Compound & Symmetry & System & Functional & Remark & Result & measured \\
\hline
β-lanthanum scandium borate & R32, #155 & - & HSE06 & - & average volume per atom 11.1 Å³ per atom & LaSc3(BO3)4 (Cc): volume = 11.10 Å³/atom (diffraction) \\
cubic Laves phase Co2Zr (111) surface & - & - & r2SCAN & - & surface energy γ 2.43 J m-2 & - \\
NbZrP & Pnma, #62 & - & r2SCAN & - & ω_p,mid/ω_p,max (principal values) 0.99; solar absorption efficiency of a flat surface 44 %; visible light transmittance of a film 200 nm thick 0.00 %; localized surface plasmon resonance quality factor −ε_1/ε_2 at 555 nm 0.00; optical reflectivity at a wavelength of 555 nm 55 %; ΔR between polarizations at 555 nm 1 points & - \\
Cd4GeSe6 & Cc, #9 & - & r2SCAN & - & formation energy from the elements -0.63 eV atom⁻¹ & - \\
D03 NbTi3 & - & - & PBEsol & - & average volume per atom 16.7 Å³ per atom & - \\
CFC-12 (CCl2F2) & Fdd2, #43 & - & r2SCAN+D4 & - & bulk modulus B_0 7 GPa & - \\
W2ZnCuO8 & P1, #1 & gap: HSE06, wavelength: 589, thickness: 100 & r2SCAN+U with independent particles and HSE06's gap, at long wavelengths & - & index of refraction n(λ → ∞) at the independent-particle level 2.15; long-wavelength birefringence in the independent-particle approximation 0.175 & - \\
SnZnTl2S4 & I-42m, #121 & - & HSE06 with spin-orbit coupling where it matters, over all directions & - & effective mass of electrons 0.36 m_e & - \\
TaCrBa2O6 & P6_3/mmc, #194 & - & r2SCAN+U & - & MFP above which phonons contribute half of κ_L at 300 K from the Boltzmann transport equation with r²SCAN+U 60.2 nm; four-phonon contribution to the total scattering rate of heat-carrying phonons at 300 K (BTE, r2SCAN+U) 4.4 % & - \\
PbAg3F6 (001) surface & Cmmm, #65 & - & r2SCAN & - & surface energy γ 0.25 J m-2 & - \\
Cd3Se2S & Cc & - & r2SCAN+rVV10 & - & maximum directional lattice thermal conductivity at 300 K from the Boltzmann transport equation with r2SCAN 5.30 W m-1 K-1 & - \\
Ga2MgGeN4 & Pmn2_1, #31 & - & HISS & - & HISS-predicted energy gap 4.49 eV; calculated difference between the lowest direct and fundamental band gaps (E_dir − E_g) in HISS 0.00 eV & - \\
chalcopyrite zinc tin arsenide (110) surface & - & - & r2SCAN & - & ionization potential (IP) 5.07 eV & - \\
lutetium nickelate (LuNiO3) & P2_1/c, #14 & - & r2SCAN+U & - & average volume per atom 10.3 Å³ per atom & volume = 10.31 Å³/atom (diffraction) \\
HoMg2Co9 & R-3m & - & r2SCAN & 4f moments left out & site magnetic moment (max.) 1.82 μ_B; μ_0M_s 1.03 T; unsigned degree of spin polarisation at E_F 55 %; lowest energy among non-FM spin configurations, referenced to FM 88 meV per magnetic atom & - \\
GaHg2LiS4 & I-42m, #121 & - & r2SCAN & - & bulk modulus B_0 51 GPa & - \\